Computed values

r²SCAN run on Mo3 Ru2 V4 (space group P-3m1, trigonal) finished: E_form = -0.25 eV per atom
PET-MAD-S 1.6 (machine-learned potential) run on Ga3 Rh4 Zr1 (space group R-3m, rhombohedral), -1% biaxial strain in the (0001) plane finished: cell volume per atom = 14.5 Å³/atom
r²SCAN run on Mo1 Si1 Zr1 (space group Pnma, orthorhombic), -2% biaxial strain in the (100) plane finished: unit-cell parameter a = 7.105 Å, cell length b = 3.455 Å, cell parameter along the c axis = 8.055 Å, ρ = 7.232 g/cc, mean nearest-neighbour distance = 2.576 Å, shortest bond length from Zr to its first coordination sphere = 2.743 Å
AM05 run on Au1 S2 V1 (space group R-3m, rhombohedral), at 10 GPa finished: density of electronic states g(E) within roughly 0.2 eV on either side of the Fermi level = 0.427 states/eV per atom, average band velocity magnitude at EF = 3.859 10⁵ m/s
GGA-PBEsol run on NbAlMo6 (space group P4/mmm), +3% biaxial strain in the (001) plane finished: density of electronic states g(E) within roughly 0.2 eV on either side of the Fermi level = 0.978 states/eV per atom, E(ε) − E(0) = 30.12 meV per atom, half-trace of the in-plane stress tensor (compression negative) = 9.967 GPa
HSE06 run on Co3 Fe1 Pt1 (space group P21/m, monoclinic), +0.75% biaxial strain in the (001) plane finished: net spin moment = 1.91 μB per atom
RPA@r²SCAN run on Cu5 Rh1 (space group C2/m, monoclinic) finished: E_form = 0.01 eV per atom
SevenNet-l3i5 (machine-learned potential) run on Ni3P2 (space group P-4m2), +2% uniaxial strain along [100] finished: E(ε) − E(0) = 1.198 meV per atom, σ (uniaxial, tension positive) = 1.615 GPa
GGA-PBEsol run on Mg2Pb (space group Fm-3m) finished: cell volume per atom = 26.4 Å³/atom [measured: volume 26.38 Å³/atom (293 K, diffraction)]
MACE-MPA-0 (machine-learned potential) run on ordered Mg0.5Cd0.5SiAs2 (space group I-4, tetragonal) finished: incompressibility = 67 GPa
r²SCAN run on Cr1 Cu1 V2 (space group P4/mmm, tetragonal) finished: ρ = 7.326 g/cc, mean nearest-neighbour distance = 2.521 Å, unit-cell parameter a = 4.054 Å, cell parameter along the c axis = 2.999 Å, average of the 8 shortest interatomic distances from the Cu site = 2.521 Å
rVV10 run on CdI2-type NiO2, -1.6% uniaxial strain along [1-100] (remark: doubtful: it relaxed to a cell whose proportions differ from the given one's by over 8%) finished: calculated E_gap = 0.70 eV